Calculated properties

compound	symmetry	case	functional	calculated widest gap near the Fermi level [eV]	calculated gap between filled and empty levels [eV]	experiment
Ge8SSe3Te4	Pm	Bi(Te) (site 4 of 4), 1 in 8	rVV10	0.556	0.000	-
cotunnite hafnia	Pnma	Gd(Hf), 25% Gd	LDA	3.143	0.000	undoped HfO2 (P21/c): band gap = 5.9 eV